Simulation summary

TiS in P-6m2, hexagonal by r2SCAN-L => volume 14.9 Å³ per atom; vs experiment: TiS (R-3m): volume 14.86 Å³/atom (diffraction)
ordered AlAs0.8Sb0.2 in R3m, rhombohedral by r2SCAN (remark: without LO-TO splitting) => highest zone-center phonon 387 cm⁻¹
ordered Ta1.5Nb0.5W3Ti in Immm, orthorhombic by PBEsol => lowest optical phonon at the zone centre (negative if imaginary) 112.4 cm⁻¹
ordered Rb0.5Na0.5InBr2 in P2/m, monoclinic by HSE06 => elastic Debye temperature 133.6 K
PdZr2 in I4/mcm, tetragonal by r2SCAN => volume 20.2 Å³ per atom; vs experiment: PdZr2 (I4/mmm): volume 19.87 Å³/atom (diffraction)
RhPtAl2 in Pmmm, orthorhombic by PBEsol+DMFT => largest lasting moment of a d shell in the paramagnet 0.026 μB, largest instantaneous moment of a d shell 1.108 μB, mass enhancement of the quasiparticles 1.028
Ru2Ge3 in P-4c2, -1.5% biaxial strain in the (001) plane by mBJ => theoretical smallest direct gap 0.428 eV; vs experiment: unstrained Ru2Ge3 (tetragonal (high-temperature), P-4c2): band gap 0.34 eV (high-temperature phase, from resistivity, resistivity vs temperature)
KF in Fm-3m, cubic, (111)-plane biaxial strain: +0.8% by HSE06 => theoretical band gap 8.03 eV; vs experiment: unstrained KF (Fm-3m): band gap 10.8 eV
Li2CaMg3Au6 in Cmmm, orthorhombic by PBEsol (remark: doubtful: it relaxed to a cell whose proportions differ from the given one's by over 8%) => formation energy -0.56 eV per atom
4H-SiC in P63mc, +0.5% biaxial strain in the (10-10) plane by HSE06 => theoretical band gap 3.09 eV; vs experiment: unstrained SiC (4H, P63mc): band gap 3.23 eV (300 K)
Cs2AgBr in P4/mmm, tetragonal by SevenNet-l3i5 (machine-learned potential) (remark: without LO-TO splitting) => highest zone-center phonon 73 cm⁻¹
ordered BaAuAgSn0.5Ge1.5 in C2, monoclinic by PBEsol => volume 23.0 Å³ per atom
Mg2CdTe3 in Cmc21, orthorhombic by r2SCAN+D3(BJ)-ATM => static dielectric constant 8.1
Ga2AlNSb2 in P3m1, trigonal by PET-OMat-S (machine-learned potential) (remark: without LO-TO splitting) => highest zone-center phonon 542 cm⁻¹
Mg6Ir2Au in P-3m1 by PET-OMAD-S (machine-learned potential) => lowest optical phonon at the zone centre (negative if imaginary) 43.41 cm⁻¹
Mg3CdS3Se in Cm by r2SCAN => electron effective mass 0.24 electron masses
BaAgGaGe2 in I-4m2, tetragonal by PET-MAD-S 1.6 (machine-learned potential) => volume 22.8 Å³ per atom
Ca2SeF2 in I4/mmm, tetragonal by PBEsol+D4+SOC => hole mass (harmonic mean over directions) 0.682 m_e
Ga7P2As3Sb2 in R3m, rhombohedral by PET-MAD-S 1.6 (machine-learned potential) => lowest optical phonon at the zone centre (negative if imaginary) 33.58 cm⁻¹
InGa3PBi3 in Pmm2, orthorhombic by PET-OMat-S (machine-learned potential) => volume 31.6 Å³ per atom
SnGeS2 in Pm by r2SCAN+rVV10 (remark: without LO-TO splitting) => highest zone-center phonon 278 cm⁻¹
ordered Cs0.4K0.6Cl0.2I0.8 in Immm, orthorhombic by HSE06 => mean distance from K to its 6 nearest neighbours 3.632 Å
NbAu2 in P6/mmm, hexagonal, pressurized to 4 GPa by MS-PBEl => volume 16.6 Å³ per atom; vs experiment: NbAu2 (P6/mmm) at ambient pressure: volume 16.89 Å³/atom (diffraction)
RbNiSe2 in I-4m2 by PBEsol => lowest optical phonon at the zone centre (negative if imaginary) 87.10 cm⁻¹